Simulation summary

PBEsol run on rhombohedral Sc5InYN7 (R3m) finished: V/N = 11.8 A^3/atom
PBEsol run on SrHg2Si2 (I4/mmm) finished: V/N = 22.7 A^3/atom
N12 run on Zn2SiO4-III (Pnma) finished: V/N = 12.4 A^3/atom [measured: Zn2SiO4 (R-3): volume 12.42 Å³/atom (diffraction)]
r²SCAN run on orthorhombic NbTi2Mo3 (Amm2) finished: V/N = 16.1 A^3/atom
r²SCAN-L run on trigonal Cd5MgSe4Te2 (P3m1) finished: V/N = 30.7 A^3/atom
PBEsol run on cubic TiRhAs (F-43m) finished: V/N = 16.5 A^3/atom [measured: TiRhAs (Pnma): volume 14.88 Å³/atom (diffraction)]
PBEsol+D3 run on Rb4AuI3 (Cmmm) finished: V/N = 45.8 A^3/atom
r²SCAN run on rhombohedral TaNbCo3Cu (R3m), -1.5% biaxial strain in the (0001) plane finished: V/N = 12.4 A^3/atom
LDA run on rhombohedral La2NiZn (R3m) finished: V/N = 23.9 A^3/atom
PBEsol run on ZrPd2Zn3 (P4mm) finished: V/N = 15.2 A^3/atom
PET-OMat-S (machine-learned potential) run on GaInNAs (Pmn21), -2% biaxial strain in the (001) plane finished: V/N = 19.1 A^3/atom
optB88-vdW run on tetragonal Mg2Ti3Ag (P4/mmm) (remark: doubtful: it relaxed to a cell whose proportions differ from the given one's by over 8%) finished: V/N = 18.2 A^3/atom
r²SCAN run on Y2CoRh2Ge (C2/m) finished: V/N = 17.0 A^3/atom
LDA run on monoclinic Mg2TiPb (C2/m) finished: V/N = 19.7 A^3/atom
rev-vdW-DF2 run on rhombohedral Na3Ag3Sb2 (R-3m), -1% uniaxial strain along [0001] finished: V/N = 26.0 A^3/atom
LDA run on tetragonal ordered PbS0.5Se0.25Te0.25 (I-4m2), at 1.5 GPa finished: V/N = 26.5 A^3/atom
r²SCAN+SOC run on hexagonal ordered PbSe0.5Te0.5 (P-6m2) finished: V/N = 39.5 A^3/atom
TM run on trigonal ordered Cs0.5K0.5LiTe (P-3m1) finished: V/N = 32.3 A^3/atom
LDA run on cubic Hf4CO3 (Pm-3m) finished: V/N = 11.3 A^3/atom
PBEsol run on Si3Ge7 (R3m) finished: V/N = 21.9 A^3/atom
r²SCAN+SOC run on hexagonal Ba4Cu3Au (P-6m2) finished: V/N = 37.1 A^3/atom
vdW-DF-cx run on orthorhombic SO2Cl2 (Fdd2), at 2 GPa finished: V/N = 18.4 A^3/atom
r²SCAN+D3(BJ)-ATM run on orthorhombic Ti2TaN3 (Immm) finished: V/N = 9.8 A^3/atom
PET-OMat-S (machine-learned potential) run on trigonal ordered In0.5Al1.5BSb3 (P3m1) finished: V/N = 27.0 A^3/atom
r²SCAN+D3(BJ)-ATM run on orthorhombic ZrO2 (Pnma) finished: V/N = 11.7 A^3/atom [measured: ZrO2 (P21/c): volume 11.72 Å³/atom (diffraction)]
r²SCAN run on tetragonal Cd6SeTe5 (P-4m2) finished: V/N = 34.1 A^3/atom
HSE06 run on trigonal VTiSi2C4 (P3m1) finished: V/N = 11.2 A^3/atom
PBEsol run on hexagonal HfZr2 (P6/mmm) finished: V/N = 21.8 A^3/atom
PBEsol run on cubic LiMoOsIn (F-43m) finished: V/N = 15.0 A^3/atom
r²SCAN run on Hf3Ir2Cu (P4/mmm) finished: V/N = 17.2 A^3/atom
r²SCAN run on tetragonal Ca3W2N6 (I4/mmm) finished: V/N = 13.5 A^3/atom
r²SCAN-L run on trigonal ordered Zr0.5Ti1.5BS (P3m1) finished: V/N = 14.1 A^3/atom